First-principles data

[PBE+D3(BJ)] HfSSe (P-3m1): ρ = 7.011 g/cm³, mean nearest-neighbor separation = 2.579 Å, cell length a = 3.657 Å, avg. NN distance at the Hf site (6 neighbors) = 2.601 Å [measured: a = 3.682 Å (CdI2 type)]
[PBEsol] TaSi2C3 (P3m1): ρ = 6.552 g/cm³, mean nearest-neighbor separation = 1.936 Å, cell length a = 3.163 Å, c-axis lattice parameter = 15.98 Å, avg. NN distance at the Ta site (4 neighbors) = 2.054 Å
[r2SCAN] Mg3Si2GeP6 (P31m): ρ = 2.477 g/cm³, mean nearest-neighbor separation = 2.283 Å, cell length a = 6.736 Å, c-axis lattice parameter = 6.611 Å, P-site bond distance averaged over the first neighbor shell = 2.418 Å
[PBE] FeAlNAs (P3m1) (remark: not the ground state): ρ = 4.517 g/cm³, mean nearest-neighbor separation = 2.048 Å, cell length a = 3.412 Å, c-axis lattice parameter = 6.261 Å, avg. NN distance at the Fe site (3 neighbors) = 2.018 Å
[r2SCAN] cubic perovskite rubidium magnesium fluoride (Pm-3m): ρ = 4.167 g/cm³, mean nearest-neighbor separation = 2.193 Å, cell length a = 4.051 Å, avg. NN distance at the Mg site (6 neighbors) = 2.025 Å
[PBE] indium sodium oxide InNa3O2 (Pmmm): ρ = 3.321 g/cm³, mean nearest-neighbor separation = 2.288 Å, cell length a = 3.449 Å, lattice constant b = 4.470 Å, c-axis lattice parameter = 6.998 Å, avg. NN distance at the Na site (2 neighbors) = 2.341 Å
[r2SCAN] ZrTi3Se8 (P-4m2): ρ = 4.954 g/cm³, mean nearest-neighbor separation = 2.529 Å, cell length a = 5.163 Å, c-axis lattice parameter = 10.90 Å, avg. NN distance at the Se site (3 neighbors) = 2.577 Å
[PBE+D3(BJ)] WTiS2Te2 (P-6m2): ρ = 7.408 g/cm³, mean nearest-neighbor separation = 2.601 Å, cell length a = 3.260 Å, c-axis lattice parameter = 13.42 Å, avg. NN distance at the Ti site (6 neighbors) = 2.770 Å
[PBEsol] Fe3Co2Pt7 intermetallic (P-4m2): ρ = 16.84 g/cm³, mean nearest-neighbor separation = 2.645 Å, cell length a = 3.787 Å, c-axis lattice parameter = 11.36 Å, avg. NN distance at the Pt site (12 neighbors) = 2.683 Å
[r2SCAN] Ta2Se5 (Cmmm): ρ = 6.322 g/cm³, mean nearest-neighbor separation = 2.502 Å, cell length a = 5.136 Å, lattice constant b = 15.55 Å, c-axis lattice parameter = 4.977 Å, Se-site bond distance averaged over the first neighbor shell = 2.541 Å
[PBE+D3(BJ)] ordered WSe1.5Te0.5 (P-3m1), P-3m1 configuration, 6% heteroatomic pairs: ρ = 9.690 g/cm³, mean nearest-neighbor separation = 2.571 Å, cell length a = 3.333 Å, c-axis lattice parameter = 26.08 Å
[PBE] strontium cadmium arsenide SrCd2As2 (P-3m1): ρ = 5.781 g/cm³, mean nearest-neighbor separation = 2.848 Å, cell length a = 4.523 Å, c-axis lattice parameter = 7.495 Å, avg. NN distance at the Sr site (6 neighbors) = 3.212 Å [measured: a = 4.46, c = 7.42 Å]